Calculated properties

formula  space group  case  measured  theory  remark  result
Ca2Cu3Zn8Al6 (100) surface  P-1  -  -  r2SCAN meta-GGA  -  E_surf 1.11 J m-2
Zr5Ge3  P6_3/mcm  -  -  r2SCAN meta-GGA  -  formation energy per atom -0.88 eV atom⁻¹
AgInGa2As2S2  Pmm2  -  -  ensemble Monte Carlo (on r2SCAN's valleys corrected by HSE06)  -  (v_peak − v_d(2E_peak))/v_peak for electrons 27 %; electron peak velocity v_peak 2.06 10⁷ cm/s; E-field to attain 90% of max. electron velocity 9.4 kV/cm; MC-simulated electron mobility μ_n along the applied field 2700 cm² V⁻¹ s⁻¹; field strength at which the electron drift velocity v_d peaks 13 kV/cm; ensemble-averaged electron energy at a field strength of 100 kV/cm 0.828 eV
MgIn3Sb3Te  R3m  -  -  r2SCAN+rVV10  -  magnetization M 0.00 μB per atom
corundum-type Mg4Ta2O9  -  -  volume 10.82 Å³/atom (diffraction)  r2SCAN meta-GGA  -  mean atomic volume 10.7 Å3/atom
Mg2IrSn  P4_2/mnm  -  -  r2SCAN+rVV10  -  calculated band gap 0.00 eV
ScNbO4  P2_1/c  wavelength: 193  -  HSE06 with independent particles  -  absorption coefficient α at λ = 193 nm from the HSE06 band structure 84.19 per μm; electronic contribution to the relative permittivity from HSE06 bands at the independent-particle level 4.57; Abbe number from the HSE06 band structure 25.3
Ca3Al2C2O2  R-3m  temperature: 300, grain: 20  -  Boltzmann equation in r2SCAN  -  κ_l,avg (300 K, phonon BTE, r2SCAN) 15.00 W/m-K; lowest directional κ_L at 300 K (r2SCAN, phonon BTE) 10.74 W/m-K; ratio of maximum to minimum directional lattice thermal conductivity at 300 K from the Boltzmann transport equation with the r2SCAN functional 1.60; mean fractional phonon linewidth at T = 300 K from r²SCAN Boltzmann transport calculations 1.13 %; relative coherence contribution to the lattice thermal conductivity at 300 K (BTE, r2SCAN) 2.14 %; direction-averaged κ_L (r2SCAN, 300 K, 20 nm grains) 6.6 W/m-K
ordered Hg0.4Zn0.6Se  Imm2  -  -  r2SCAN+rVV10  -  shear modulus μ 22 GPa; elastic modulus (E) 58 GPa
BaCaMgTe3  Pnma  -  -  r2SCAN meta-GGA  -  calculated E_g (direct) 1.95 eV
Cu3In7  Im-3m  -  -  r2SCAN meta-GGA  -  magnetization M 0.00 μB per atom
TiTaRu4GaGe  P4/mmm  temperature: 300  -  Boltzmann equation in r2SCAN  without scattering by electrons  orientationally averaged κ_lat at 300 K from r2SCAN 17.5 W/m-K; lowest directional κ_L at 300 K (r2SCAN, phonon BTE) 16.14 W/m-K; ratio of maximum to minimum directional lattice thermal conductivity at 300 K from the Boltzmann transport equation with the r2SCAN functional 1.12
CeTh4O10  I4/mmm  -  -  HSE06 hybrid DFT  -  calculated band gap 3.45 eV
Ca4DyO5  I4/m  -  -  r2SCAN meta-GGA  -  shear modulus μ 86 GPa; elastic modulus (E) 211 GPa
Ir2GeTe  Pmc2_1  -  -  r2SCAN, with independent particles  -  extinction coefficient k of the film at 193 nm 2.58; n_film(193 nm) 2.09; thickness needed to block 193 nm light to OD 3 40 nm
MgGa4Al7Nb3O24  Cm  -  -  r2SCAN meta-GGA  -  mean atomic volume 10.8 Å3/atom
corundum-type Co2O3  -  temperature: 300  -  Boltzmann equation in r2SCAN+U  -  r2SCAN+U direction-averaged lattice thermal conductivity κ_L at 300 K 103.0 W/m-K; lattice thermal conductivity along the least conductive direction at 300 K (BTE, r2SCAN+U) 96.74 W/m-K; ratio of κ_ph along the most conductive direction to that along the least conductive (300 K, Boltzmann equation, r²SCAN+U) 1.19; mean phonon Γ/ω at 300 K (r2SCAN+U BTE) 0.26 %; coherence fraction κ_C/κ_L at 300 K (r2SCAN+U, BTE) 0.17 %
Sc2Mo3Ni  R-3m  -  -  r2SCAN meta-GGA  -  formation energy per atom -0.08 eV atom⁻¹
MgAl10N2O19  C2/m  -  -  r2SCAN+rVV10  -  formation energy per atom -2.75 eV atom⁻¹
Mg2B2N  R-3m  -  -  r2SCAN meta-GGA  -  mean atomic volume 10.1 Å3/atom
KAu3SnSi2Te6  R3  -  -  r2SCAN+rVV10  -  bulk modulus 18 GPa
WO3  P6_3/m  -  -  r2SCAN+U  -  magnetization M 0.00 μB per atom
FeCo2B  Pnma  -  -  r2SCAN meta-GGA  -  site magnetic moment (max.) 2.79 Bohr magnetons; saturation magnetisation μ_0M_s 1.70 T; magnitude of the spin polarization at the Fermi level 55 %
TlNdS2  R-3m  carriers: electrons  -  a model fitted to full electron-phonon transport (PBEsol, on bands fitted to HSE06's)  -  peak directionally averaged thermoelectric power factor for electrons, predicted by a model fit to full matrix elements 13 μW/(cm K²)